In<sub>2</sub>GaAlN<sub>4</sub> [P1] (P1 ordering, 56% unlike pairs) was studied in LAK (remark: doubtful: it includes the strain energy of another functional's geometry), where its energy difference ΔE with respect to the Cm ordered configuration equals 0.861 meV per atom.

Within DFT (r2SCAN), ZrNbRu<sub>2</sub>Si<sub>2</sub> [Pm] (under biaxial strain of +2% in the (010) plane) is found to have a longest center-to-vertex distance in the Si coordination polyhedron of 2.801 Å and a strain along the (010) plane normal of -2.576 %.

SrMnO<sub>3</sub> [Pm-3m] was studied in AM05 (remark: not the ground state), where its max. atomic spin moment m<sub>s</sub> equals 2.361 Bohr magnetons. Measurements on it find an ordered moment of 2.6 μB (cubic, for Mn, 77 K).

HfCoNiSi<sub>2</sub> [I-4m2] (under biaxial strain of +1.2% in the (110) plane) was studied in DFT (PBEsol), where its net spin moment equals 0.09 μ_B/atom.

SrSi<sub>2</sub> [P4<sub>1</sub>32] (under biaxial strain of -4.5% in the (111) plane) was studied in DFT (PBEsol), where its E<sub>strained</sub> − E<sub>unstrained</sub> equals 45.93 meV per atom and its average in-plane stress (σ<sub>xx</sub> + σ<sub>yy</sub>)/2 (tensile > 0) equals -7.445 GPa.

GaB<sub>3</sub>N<sub>3</sub>As [Cm] (at 4 GPa) was studied in HSE06@PBE (remark: doubtful: the step to a band edge, which was taken from another method's bands, may not hold here), where its theoretical E<sub>gap</sub> equals 1.17 eV.

ordered In<sub>0.75</sub>Ga<sub>0.25</sub>N [Pm-3m] was studied in DFT (PBEsol) (remark: doubtful), where its density of states within about 0.2 eV of the Fermi energy equals 0.111 states/eV per atom.

Within rev-vdW-DF2, MnBi2P2I2 [R-3m] (-1.5% biaxial strain in the (0001) plane, other dimensions held) (remark: doubtful) is found to have a density of states within about 0.2 eV of the Fermi energy of 0.193 states/eV per atom and a spin polarization P close to the Fermi level of -10.63 %.

Within PBE+U, La<sub>2</sub>Mn<sub>2</sub>O<sub>3</sub>Se<sub>2</sub> [I4/mmm] is found to have a theoretical smallest valence-to-conduction band gap at the same k-point of 2.338 eV.

ordered MoSe<sub>1.5</sub>Te<sub>0.5</sub> [P3m1] (uniaxially strained by +0.75% along [0001]) was studied in PBE+D3(BJ), where its lattice parameter a equals 3.330 Å, its cell length c equals 13.06 Å, its crystal density equals 7.365 g/cm³, its mean distance to the closest neighbouring atom equals 2.563 Å, its shortest bond length from Te to its first coordination sphere equals 2.704 Å and its longest center-to-vertex distance in the Te coordination polyhedron equals 2.704 Å.

MoReSn<sub>2</sub>S<sub>8</sub> [Pmm2] (uniaxially strained by +1% along [001]) was studied in rev-vdW-DF2, where its longest center-to-vertex distance in the Re coordination polyhedron equals 2.411 Å and its average lateral strain equals -0.212 %.

Within DFT (PBEsol), wurtzite BN (under biaxial strain of +0.8% in the (10-10) plane) is found to have a theoretical smallest valence-to-conduction band gap at the same k-point of 8.133 eV. Experimentally, BN (hexagonal (layered), P63/mmc) has a smallest direct gap of 6.42 eV (film, 300 K, photocurrent excitation spectroscopy).

ordered In<sub>0.5</sub>Al<sub>0.5</sub>Sb [P3m1] (uniaxially strained by -1% along [11-20]) was studied in DFT (PBEsol), where its frequency of the lowest Γ-point optical mode (negative values denote imaginary frequencies) equals 34.85 cm^-1.

Cd<sub>6</sub>S<sub>5</sub>Se [Cm] (+3% equibiaxial strain in (001), other strain components zero) was studied in MACE-MPA-0 (machine-learned potential), where its E<sub>strained</sub> − E<sub>unstrained</sub> equals 15.05 meV per atom and its average in-plane stress (σ<sub>xx</sub> + σ<sub>yy</sub>)/2 (tensile > 0) equals 2.795 GPa.

Within HSEsol, MoTi2Se6 [C2/m] (on the lattice of MoSn2Se6) is found to have a max. atomic spin moment m<sub>s</sub> of 1.756 Bohr magnetons.

ordered In<sub>0.5</sub>Ga<sub>0.5</sub>Se [P-6m2] was studied in PBE+D3, where its theoretical E<sub>gap</sub> equals 0.28 eV.

Within WC, La<sub>2</sub>PbGeO<sub>6</sub> [P4/mmm] is found to have a formation enthalpy of -1.93 eV atom⁻¹.

LiInTe<sub>2</sub> [Fd-3m] was studied in MACE-MPA-0 (machine-learned potential), where its shear sound speed (polycrystalline) equals 1.736 km/s and its θ<sub>D</sub>^el equals 190.3 K.

cubic HfO<sub>2</sub> was studied in DFT (PBE), where its G<sub>VRH</sub> equals 113.0 GPa, its VRH Young's modulus equals 295.0 GPa, its energy relative to the Pca21 phase equals 61.69 meV per atom, its Poisson's ratio (Hill) equals 0.305 and its polycrystalline longitudinal sound velocity equals 6.132 km/s. When HfO2 (P21/c) is measured, the shear modulus is 109.2 GPa (powder, sonic resonance at room temperature). When HfO2 (phase not stated) is measured, the Young's modulus is 220 GPa and the Poisson's ratio is 0.25 (bulk value).

fluorite TiO<sub>2</sub> [Fm-3m] was studied in PBE0, where its theoretical E<sub>gap</sub> equals 3.38 eV. As measured, TiO2 (phase not stated) has a band gap of 3.0 eV (bulk).

Na<sub>4</sub>ZrCO<sub>6</sub> [C2] was studied in PET-OMat-S (machine-learned potential), where its V/N equals 14.7 Å³ per atom.

Within MACE-MPA-0+D3(BJ) (machine-learned potential), Cs<sub>2</sub>Sn<sub>2</sub>Cl<sub>3</sub>Br<sub>3</sub> [P-4m2] (uniaxially strained by +3.6% along [100]) is found to have an E<sub>strained</sub> − E<sub>unstrained</sub> of 6.503 meV per atom and a uniaxial stress (tension positive) of 1.493 GPa.

Within DFT (PBEsol), CoCuGeSi [Pmc2<sub>1</sub>] (uniaxially strained by -1.2% along [010]) is found to have a density of states within about 0.2 eV of the Fermi energy of 0.306 states/eV per atom, an E<sub>strained</sub> − E<sub>unstrained</sub> of 0.865 meV per atom and a uniaxial stress (tension positive) of -1.605 GPa.

Within DFT (PBEsol), ScBi<sub>2</sub>FeO<sub>6</sub> [R3] (under biaxial strain of +1% in the (0001) plane) (remark: not the ground state) is found to have a V/N of 13.1 Å³ per atom.